DFT results

HfFe$_{2}$PbO$_{6}$ (space group R32), at the lattice parameters of BaFe$_{2}$HfO$_{6}$ by PBEsol (remark: doubtful) → net magnetic moment μ 0.61 μB/atom
WV$_{2}$C$_{3}$ (space group P-62c) by PET-OMAD-S (machine-learned potential) → volume per atom 9.4 A^3/atom
Li2VSe2 (space group Fmm2) by PBE → net magnetic moment μ 0.60 μB/atom
In$_{4}$PN$_{3}$ (space group P-43m) by MACE-MPA-0+D3(BJ) (machine-learned potential) → enthalpy of formation 0.01 eV per atom
R8 Ge (space group R-3), +2% biaxial strain in the (0001) plane by PBE → volume per atom 22.2 A^3/atom; vs experiment: unstrained Ge (Fd-3m): volume = 22.64 Å³/atom (298 K, diffraction)
Ni$_{3}$Co (space group Cmmm) by MS2 → net magnetic moment μ 0.95 μB/atom; vs experiment: Co0.25Ni0.75 (alloy, Fm-3m): saturation moment per atom = 0.89 μB
Pb$_{4}$C$_{3}$Ge (space group P-4m2) by LDA (remark: doubtful) → mean density of states in a window of roughly ±0.2 eV centred on E$_{F}$ 0.196 states/eV per atom
Zn$_{2}$SiGeN$_{4}$ (space group Pc), +2% biaxial strain parallel to (001) by WC → theoretical direct gap E$_{g}$,dir 2.494 eV
SnMn$_{3}$ (space group P6$_{3}$/mmc), without spin polarization by PBEsol → volume per atom 12.9 A^3/atom
AlScN$_{2}$ (space group Cm), -1.5% biaxial strain parallel to (010) by r²SCAN → d$_{max}$ from Al to its first coordination shell 1.957 Å
Co$_{4}$WNb (space group F-43m) by MACE-MPA-0 (machine-learned potential) (remark: without LO-TO splitting) → top zone-centre optical mode 325 cm^-1
ReWTe$_{4}$ (space group P-6m2) by r²SCAN → theoretical band gap 0.00 eV
Mg$_{4}$Cd$_{3}$O$_{7}$ (space group Imm2), -0.5% axial strain in the [010] direction by r²SCAN → volume per atom 13.6 A^3/atom
SnSi$_{2}$O$_{6}$ (space group C2), +0.75% biaxial strain parallel to (001) by optB88-vdW → theoretical band gap 3.29 eV
AlInP$_{2}$ (space group P3m1), at the lattice parameters of InGaP$_{2}$ by optB88-vdW → effective mass of electrons 0.39 m_e
In$_{9}$ScLa$_{2}$ (space group P-3m1), +1% biaxial strain parallel to (0001) by WC → mean density of states in a window of roughly ±0.4 eV centred on E$_{F}$ 0.487 states/eV per atom
Cd$_{2}$SeTe (space group P3m1), -1.6% biaxial strain parallel to (0001) by PBE+D3 → theoretical direct gap E$_{g}$,dir 0.148 eV
EuPt4Ge12 (space group Im-3) by PBE+U → net magnetic moment μ 0.41 μB/atom
MnFe2Co (space group Pmmm) by PBEsol → volume per atom 11.0 A^3/atom
MnCdTe$_{2}$ (space group Pmmm) by PBEsol → largest local spin magnetic moment μ$_{spin}$ 3.993 Bohr magnetons
TiTaRuCu (space group F-43m), -0.8% biaxial strain in the (001) plane by PET-OMAD-S (machine-learned potential) → E$_{strained}$ − E$_{unstrained}$ -0.269 meV/atom, average of the two in-plane principal stresses (tension taken as positive) 0.367 GPa
B2 CoFe (space group Pm-3m), -2% biaxial strain in the (001) plane by EAM (force field) → volume per atom 11.3 A^3/atom; vs experiment: unstrained CoFe (Pm-3m): volume = 11.66 Å³/atom (diffraction)
La2TiFeO6 (space group Fm-3m) by PET-OMat-S (machine-learned potential) → volume per atom 12.0 A^3/atom
Pd$_{2}$SrAs$_{2}$ (space group I4/mmm), under 2 GPa pressure by PET-MAD-S 1.6 (machine-learned potential) → volume per atom 19.4 A^3/atom